compound & space group & case & functional & remark & result & observed \\
\hline
bromine on the (111) silicon face of zinc-blende SiC with −2.05% applied strain & - & - & PBEsol & - & E_graft 0.334 eV per site & - \\
NbVO5 & Pnma, No. 62 & - & HSE06 & - & theoretical band-gap energy 3.27 eV & - \\
compound ScAg (B2) with silver richness equal to 0.02 & - & - & PBE surface energies in the Wulff construction & - & relative surface area of {100} faces 9.77 % & - \\
CaRuZnH6 & F-43m & - & PBEsol & - & magnetization M 0.00 μB per atom & - \\
Sb in the Ag matrix at −0.5 GPa and a temperature of 405 °C & - & - & PBEsol & positive pressure is hydrostatic tension & vacancy–solute binding energy 0.225 eV; solute–vacancy exchange barrier 0.515 eV; jump-rate prefactor 2.10 THz & - \\
BaS2 & C2/c, No. 15 & - & r2SCAN+rVV10 & - & theoretical direct band gap 1.95 eV & - \\
Ge9As & P3m1 & (0001) surface & r2SCAN+rVV10 & - & surface energy 0.48 J m⁻² & - \\
CaNH & P4/nmm, No. 129 & - & r2SCAN & - & magnetization M 0.00 μB per atom & - \\
CsSn2Br4Cl & I4/mcm, No. 140 & - & r2SCAN+rVV10 & - & theoretical density 4.62 g/cm^3; energy above the convex hull of competing phases 1 meV atom⁻¹; cohesive energy 3.12 eV per atom & - \\
TbRhSb & Pnma, No. 62 & - & r2SCAN & 4f levels left out & theoretical band-gap energy 0.00 eV & - \\
Cs3NaMo2O8 & P-3m1 & - & r2SCAN & - & ΔHf -2.27 eV per atom & formation enthalpy = -3000 kJ/mol for Cs3NaMo2O8, or -2.22 eV/atom (glaserite type, powder, 298.15 K, solution calorimetry in 2 M HNO3) \\
Sr2TiGeO6 & Fm-3m, No. 225 & - & DD-r2SCANH with spin-orbit coupling & - & theoretical band-gap energy 5.08 eV & - \\
NbSiAs2Te & P3m1 & - & r2SCAN+rVV10 & - & theoretical density 5.60 g/cm^3; energy above the convex hull of competing phases 96 meV atom⁻¹; cohesive energy 4.36 eV per atom; electronic DOS g(EF) 0.23 per eV per atom & - \\
SrCuPS4 & Ama2, No. 40 & - & r2SCAN & - & theoretical band-gap energy 1.50 eV & - \\
TON-framework SiGeO4 containing 9 –CF2– bridges & - & - & our DFT code (rVV10) & - & bulk modulus B 31.6 GPa; εs 4.58; theoretical density 2.71 g/cm^3 & - \\
BaTb2PdO5 & P4/mbm, No. 127 & - & r2SCAN & 4f moments left out & magnetization M 0.00 μB per atom & - \\
Pt(substrate)/Co1/Re1/Ag1 strained by −0.8% & - & - & Quantum ESPRESSO (ultrasoft) & - & work function W 4.83 eV; capping-layer work of separation W_sep 6.72 J m⁻² & - \\
Ba2Rh & P-3m1 & (0001) surface & PBE & - & surface energy 0.11 J m⁻² & - \\
Eu2O2Te & I4/mmm, No. 139 & - & r2SCAN & - & theoretical band-gap energy 0.00 eV & - \\
Pb(OH)2 & P-3m1 & - & HSE06 & - & theoretical direct band gap 4.23 eV & - \\
Ti2Ir & I4/mmm, No. 139 & - & PBE & - & theoretical band-gap energy 0.00 eV & - \\
SrRh2B2 & Fddd, No. 70 & (101) surface plane & r2SCAN & - & vacuum work function 3.71 eV & - \\
BaOs2P2 & I4/mmm & (001) surface & PBE & - & vacuum work function 1.36 eV & - \\
isolated Nb center in HfO2:Nb for Δμ(O) = −4.3 eV & - & - & VASP (HSE06 single points, Freysoldt) & - & relaxation energy of the first added electron 0.803 eV; E_opt of the first trapped electron 2.88 eV; binding energy 0.000 eV & - \\
Ca2ZnTeO6 & P21/c, No. 14 & - & r2SCAN & - & theoretical direct band gap 3.13 eV & - \\
LaIrSi & P213, No. 198 & - & r2SCAN & - & ΔHf -1.10 eV per atom & - \\
(CH3)3GeN(CH3)2 (T = 200 °C) & - & - & B3LYP-D3(BJ) energies with OrbMol vibrations in transition-state theory and a hole-coating simulation & - & log10 of the fractional coverage θ on the less reactive surface -9.07 & - \\
ScOCl & P4/nmm, No. 129 & - & HSE06+D3 & - & V/N 15.4 Å³ per atom & - \\
rock-salt YS & Fm-3m, No. 225 & - & r2SCAN & - & theoretical density 4.76 g/cm^3; energy above the convex hull of competing phases -45 meV atom⁻¹; cohesive energy 5.80 eV per atom; electronic DOS g(EF) 0.45 per eV per atom & density = 4.95 g/cm³ (cubic, theoretical density) \\
Si: silicon with 1 O and 1 H added, and 1 Si removed, in charge state −1, structure f7caec & - & - & our DFT code (PBEsol) & - & E − E_initial -0.98 eV & - \\
AlRhF6 & R-3 & - & r2SCAN & - & clamped-ion permittivity ε∞ computed with the r2SCAN functional 2.69 & - \\
ScMo6S8 & R-3 & - & r2SCAN & - & V/N 17.8 Å³ per atom & - \\